InNi4Ga3 [R-3m], +3% uniaxial strain along [11-20] / r²SCAN / atomic volume 12.9 Å^3/atom
B3 BeTe / GFN1-xTB (tight binding) / atomic volume 21.4 Å^3/atom
IrTi4Al5 [P4/mmm] / PBEsol / atomic volume 15.4 Å^3/atom
PbZnTe₂ [R3m, rhombohedral], +2% isotropic strain within the (0001) plane / optB88-vdW / hole effective mass (harmonic mean over directions) 0.419 mₑ
C₄₆H₅₄Si₂ [P1̄, triclinic] / non-SCC DFTB+LJ (tight binding) (remark: doubtful) / CBM effective mass 8.45 mₑ
Cr₂Ir₃Pt₃ [Fmmm, orthorhombic], in the Cr₂Co₃Ir₃ lattice / PBEsol+DMFT / computed VBM–CBM gap 0.00 eV
ZrNb₂WC₄ [R3m, rhombohedral] / PBEsol (remark: without LO-TO splitting) / highest optical phonon frequency at Γ 663 1/cm
CuInF₄ [P4̄3m, cubic], under an applied pressure of 4 GPa / HSE06 / computed smallest valence-to-conduction band gap at the same k-point 0.649 eV
LaMnAl₆ [P4/mmm, tetragonal], NM calculation / LDA / atomic volume 18.3 Å^3/atom
4H-SnS₂ / HSE06+D3 / computed VBM–CBM gap 2.31 eV; vs measured: band gap = 2.22 eV (4-layer polytype, optical absorption)
VCu₃ [P6₃/mmc, hexagonal], in the VPd₃ lattice / HSE06 / computed VBM–CBM gap 0.00 eV
Rb₂NaNF₆ [Fm3̄m, cubic], in the Cs₂NaNF₆ lattice / HSE06 / computed smallest valence-to-conduction band gap at the same k-point 4.275 eV
SnReF₆ [R3̄, rhombohedral] / PBEsol / net magnetic moment μ 0.38 μB/atom
vacancy-ordered double perovskite Rb₂SnCl₆ / BLYP (remark: doubtful) / hole effective mass (harmonic mean over directions) 2.068 mₑ
Pb₃SnS₄ [Cmmm, orthorhombic] / r²SCAN / K0 58 GPa
WCo4Al3 [I4/mmm] / PBEsol / transverse sound velocity vt of the polycrystalline aggregate 3.517 km s⁻¹ / Debye temperature (elastic) 511.0 K